DFT-PBE run on orthorhombic TaWMo2N4 (space group Pmm2, No. 25) finished: DOS near E_F (about ±0.4 eV) = 0.474 states/eV per atom
PET-OMAD-S (machine-learned potential) run on hexagonal niobium diphosphide (space group P6/mmm, No. 191) finished: enthalpy of formation = 0.0 eV per atom
PBEsol+D3(BJ) run on In2AlAsSb2 (space group P3m1) finished: volume per atom = 29 A^3/atom
DFT (LDA) run on SnGeS2 (space group Pmc21), on the lattice of SnGeSe2 (remark: doubtful) finished: CBM effective mass = 0.34 m₀
PBE+D3(BJ) run on orthorhombic In3AlNSb3 (space group Pmm2, No. 25), +1% biaxial strain parallel to (001), zero out-of-plane strain finished: DOS near E_F (about ±0.2 eV) = 0.197 states/eV per atom, strain energy E_s = 2.024 meV/atom, mean biaxial stress (tension positive) = 1.157 GPa
PET-OMat-S (machine-learned potential) run on hexagonal LaIr3GeSi (space group P6_3/mmc, No. 194) finished: ΔE relative to the P6/mmm configuration = 21.30 meV/atom
PBE+D3 run on tetragonal CdHgI4 (space group P-4m2, No. 115), -2.25% (001) biaxial strain finished: strain energy E_s = 3.028 meV/atom, mean biaxial stress (tension positive) = -0.552 GPa
SevenNet-0 (machine-learned potential) run on La2Ti3AuSi4 (space group P-4m2) (remark: without LO-TO splitting) finished: maximum zone-center phonon frequency (no LO-TO splitting) = 354 1/cm
MACE-MPA-0 (machine-learned potential) run on cubic NaBi3 (space group Pm-3m, No. 221) finished: enthalpy of formation = -0.2 eV per atom
DFT (LDA) run on GeBiSbS4 (space group I-4m2), at 6 GPa finished: volume per atom = 21 A^3/atom
DFT-r2SCAN run on CsCl-type AgZn finished: volume per atom = 16 A^3/atom; vs experiment: volume = 15.72 Å³/atom (diffraction)
DFT-PBE run on Mg3CdZn4S8 (space group Pm) finished: enthalpy of formation = -1.0 eV per atom